Simulation summary

Co2NiCu3Sn6 [R-3] by SOGGA -> mean atomic volume 17.1 Å3/atom
Ca2LiPO [#123] by HSE -> mean atomic volume 17.2 Å3/atom
AlCo3Y2 [#166] by r²SCAN -> density 6.712 g cm⁻³, mean NN distance 2.584 angstrom, a 5.313 angstrom, cell parameter along the c axis 11.59 angstrom, mean Y-site bond distance (CN = 16) 3.038 angstrom
Ni2AlCu3 [#156] by GGA-PBEsol -> lowest optical phonon frequency at Γ (imaginary shown as negative) 70.02 1/cm
Ag2Pt3Pd3 [#12] by PET-MAD-S 1.6 (machine-learned potential) -> mean atomic volume 15.5 Å3/atom
2H-tungsten ditelluride by r2SCAN+rVV10 -> calculated band gap E_g 0.97 eV; vs experiment: WTe2 (1T' monolayer, Pmn21): band gap 0.06 eV (monolayer, film, ARPES)
RuSrBa2O6 [#87], ε_biax = -0.5% in the (001) plane by PBEsol+DMFT (remark: not the ground state) -> largest screened d-shell local moment in the paramagnetic phase 1.380 μB, max. d-shell μ_inst 2.067 μB, effective mass enhancement 2.200
Ga2In2S3Se [#160], ε_biax = +2% in the (0001) plane by rVV10 -> lowest optical phonon frequency at Γ (imaginary shown as negative) 21.03 1/cm
InGa5Sb6 [Pmm2] by B3PW91 -> calculated band gap E_g 0.76 eV
Rh4TiCd3 [#123] by HSE -> mean atomic volume 15.7 Å3/atom
silver tetracyanoborate (AgBC4N4) [#215] by PET-OMat-S (machine-learned potential) -> mean atomic volume 19.2 Å3/atom
BeMgSe2 [#122] by DFT-LDA -> elastic tensor component C33 75.67 GPa, elastic tensor component C44 40.72 GPa, Poisson's ratio (Hill) 0.310, longitudinal sound speed in the polycrystalline material 5.145 km s⁻¹, transverse sound velocity v_t of the polycrystalline aggregate 2.701 km s⁻¹, Debye characteristic temperature from elastic data 329.1 K
Li6PN [#164], superlattice period 2 + 2 by GGA-PBEsol -> ΔE_f -0.49 eV per atom
Be3Hg2ZnS6 [P3m1], -2.4% biaxial strain in the (0001) plane by PET-OMat-S (machine-learned potential) (remark: without LO-TO splitting) -> maximum zone-center phonon frequency (no LO-TO splitting) 628 1/cm
W2VNb [#65] by GGA-PBEsol -> calculated band gap E_g 0.00 eV
Sn3Zr2S4Se6 [#156] by PBEsol0 -> calculated lowest direct bandgap 2.131 eV
Pb5SSe3Te [R3m] by HSE (remark: doubtful: it includes the strain energy of another functional's geometry) -> ΔE_f -0.56 eV per atom
CuZnAl4 [I41/amd] by GGA-PBEsol -> mean density of states in a window of roughly ±0.4 eV centred on E_F 0.271 states/eV per atom, G_Hill 51.60 GPa, modulus of elasticity (Hill average) 129.5 GPa, elastic tensor component C11 136.3 GPa, elastic tensor component C12 59.29 GPa, elastic tensor component C13 66.10 GPa
Al2BeTe3Se [#1] by PET-MAD-S 1.6 (machine-learned potential) -> mean atomic volume 27.4 Å3/atom
Rh3Mg3Ge [#166] by LDA (VWN) -> mean density of states in a window of roughly ±0.2 eV centred on E_F 0.186 states/eV per atom
SnTi3 [#221] by HSE -> calculated band gap E_g 0.00 eV
Hf3RuN4 [Cmmm] by HSE (remark: doubtful: the cell's symmetry or starting geometry may have kept it from a lower structure) -> mean atomic volume 11.4 Å3/atom
Nb2S [#129] by r2SCAN+rVV10+SOC -> mean density of states in a window of roughly ±0.4 eV centred on E_F 0.544 states/eV per atom
TlLiRb2Cl6 [#225] by PBEsol+D3(BJ) -> calculated lowest direct bandgap 1.578 eV